Computed values

Within DFT (PBE), fluorite-type CoSi2 [Fm-3m] is found to have a cell length a of 5.360 angstrom. In the lab, CoSi2 (Fm-3m) shows a = 5.365 Å (300 K).
ordered Si0.625Ge0.375 [P-43m, no. 215] was studied in DFT (PBE), where its calculated largest eigenvalue gap in the neighborhood of the Fermi level equals 0.638 eV and its calculated energy separation between the highest filled and lowest empty states equals 0.638 eV.
WMoSe3Te [Pmn21, no. 31] was studied in PET-OMAD-S+D3(BJ) (machine-learned potential), where its VRH shear modulus G equals 32.00 GPa, its VRH Young's modulus equals 83.36 GPa and its Voigt-Reuss-Hill Poisson ratio ν_VRH equals 0.302.
Within DFT-LDA, K2As2SnS6 [P-3] is found to have a directionally averaged hole effective mass (harmonic mean) of 1.065 mₑ.
ordered PtGe0.5Si0.5 [Pmc21, no. 26] was studied in DFT (r2SCAN), where its formation enthalpy equals -0.6 eV per atom.
Within DFT (PBE), Al6AsP5 [P31m, no. 157] is found to have a directionally averaged hole effective mass (harmonic mean) of 0.407 mₑ, a VRH shear modulus G of 44.23 GPa, a VRH Young's modulus of 112.0 GPa, a maximum zone-centre phonon frequency ω_max of the modelled cell of 426.0 1/cm and an energy of mixing ΔE_mix (reference states: AlP and AlAs, both in space group P63mc) of 2.353 meV atom⁻¹.
Within DFT (PBEsol), Hg on the Ga site (Hg(Ga)) (next to 4 S) in AgGaSeS [P-4, no. 81] (site fraction 1/8) is found to have a cell length a of 5.773 angstrom, a lattice parameter c of 10.99 angstrom, a mean dopant-site bond length (CN = 4) of 2.519 angstrom and an atomic volume change ΔΩ/Ω0 of 1.596 %.
A neutral vacant Si site (Va(Si)) in Li2Ga2SiGe [P-4m2, no. 115] (supercell size: 24 atoms, reference: pure elements) was studied in optB88-vdW (remark: doubtful: it includes the strain energy of another functional's geometry), where its energy of formation equals 1.1 eV.
Within DFT (PBE), Au5CuSn6 [P-3m1, no. 164] is found to have a formation enthalpy of -0.2 eV per atom.
Te substituting for Cl (next to 6 K) in CsK5Cl6 [C2/m] (8.33% Te) was studied in DFT (PBE) (remark: doubtful), where its total magnetic moment per cell equals 1 Bohr magnetons and its maximum spin magnetic moment on a single atom equals 0.350 Bohr magnetons.
In3AlGa2P3As3 [Cm] was studied in DFT (PBEsol), where its mass per unit volume equals 4.773 g/cm3, its average nearest-neighbor distance equals 2.468 angstrom, its cell length a equals 7.047 angstrom, its length of lattice vector b equals 12.21 angstrom, its lattice parameter c equals 7.101 angstrom and its interaxial angle β in the conventional cell equals 109.3 °.
3R-copper indium oxide was studied in DFT (PBE), where its atomic volume equals 14 Å³/atom. Measurements on it find a volume of 13.60 Å³/atom (diffraction).
Within DFT (PBE), the ordered Ga0.75Al0.25As (010) surface [Cm, no. 8] (film 9.9 angstroms in thickness) is found to have an electron affinity χ of 3.7 eV.
The (110) facet of NiSi2 (nickel disilicide) [Fm-3m, no. 225] (film 5.7 angstroms in thickness) was studied in DFT (PBE), where its DOS near EF (about ±0.2 eV) equals 0.483 states/eV per atom.
Zr3TiGe4Si4 [C222] was studied in PET-OMat-S (machine-learned potential), where its atomic volume equals 17 Å³/atom.
MnP-type platinum silicide was studied in DFT (PBEsol) (remark: doubtful: it includes the strain energy of another functional's geometry), where its formation enthalpy equals -0.7 eV per atom. Experiment gives it a formation enthalpy of -0.62 eV/atom (298.15 K).
Within SevenNet-0 (machine-learned potential), ZnGePAs [R3m, no. 160] is found to have a lowest optical phonon frequency at Γ (imaginary shown as negative) of 61.30 1/cm.
Within DFT (PBEsol), MnPdGe [P-62m, no. 189] is found to have a formation enthalpy of -0.3 eV per atom.
the ordered InP0.2As0.8 (100) surface [I-4m2, no. 119] (film 6.4 angstroms in thickness) was studied in DFT (r2SCAN), where its VBM depth below vacuum equals 5.2 eV.
Within rev-vdW-DF2, a neutral vacant N site (Va(N)) (site 4 of 8) in ScB7N8 [Cm, no. 8] (48-atom host supercell) is found to have a calculated energy separation between the highest filled and lowest empty states of 0.527 eV.
the TaPO (010) surface [P21/c, no. 14] (film 8.5 angstroms in thickness) was studied in DFT (r2SCAN), where its DOS near EF (about ±0.2 eV) equals 0.265 states/eV per atom.
C on the N site (C(N)) (next to 1 Ge and 3 Si) in GeSi2N4 [Imma, no. 74] (doped with 12.5% carbon) was studied in rSCAN, where its calculated largest eigenvalue gap in the neighborhood of the Fermi level equals 1.261 eV and its calculated energy separation between the highest filled and lowest empty states equals 0.000 eV.
Within DFT (PBEsol), As on the S site (As(S)) in wurtzite magnesium sulphide (doped with 4.17% arsenic) is found to have a total magnetic moment per cell of 0.998 Bohr magnetons and a maximum spin magnetic moment on a single atom of 0.300 Bohr magnetons.
In6Ga6P9SbAs2 [Pm] was studied in DFT (PBEsol), where its formation enthalpy equals -0.2 eV per atom.
Within DFT (PBE), Co2CrSi [Fm-3m] is found to have a DOS near EF (about ±0.4 eV) of 0.611 states/eV per atom, a spin polarization around the Fermi energy of 73.68 % and a maximum spin magnetic moment on a single atom of 2.036 Bohr magnetons.
CdZnSeTe [R3m, no. 160] was studied in optB88-vdW, where its atomic volume equals 30 Å³/atom.
KYF2I2 [R3m, no. 160] was studied in hybrid DFT (HSE06), where its calculated smallest direct gap equals 1.451 eV.
The (11-20) surface of ZnHgSTe [P3m1] (8.6 Å film) was studied in DFT (PBE), where its electron affinity χ equals 4.4 eV.
Rb2CrF6 [Fm-3m, no. 225] was studied in PBE+U, where its maximum spin magnetic moment on a single atom equals 2.058 Bohr magnetons.
Ba3PbS2O10 [Cm, no. 8] was studied in DFT (PBEsol) (remark: doubtful: it includes the strain energy of another functional's geometry), where its formation enthalpy equals -2.2 eV per atom.
Within DFT (PBEsol), a neutral vacant Cs site (Va(Cs)) in ordered Cs0.5K0.5F [P4/mmm, no. 123] (32-atom host supercell) is found to have a total magnetic moment per cell of 1 Bohr magnetons and a maximum spin magnetic moment on a single atom of 0.081 Bohr magnetons.
Within DFT (r2SCAN), CaZn2P2 [C2/m] is found to have a cell length a of 6.950 angstrom, a length of lattice vector b of 4.013 angstrom, a lattice parameter c of 6.813 angstrom, a mass per unit volume of 4.068 g/cm3, an average nearest-neighbor distance of 2.523 angstrom and an average bond length from Ca to its 6 closest atoms of 2.931 angstrom.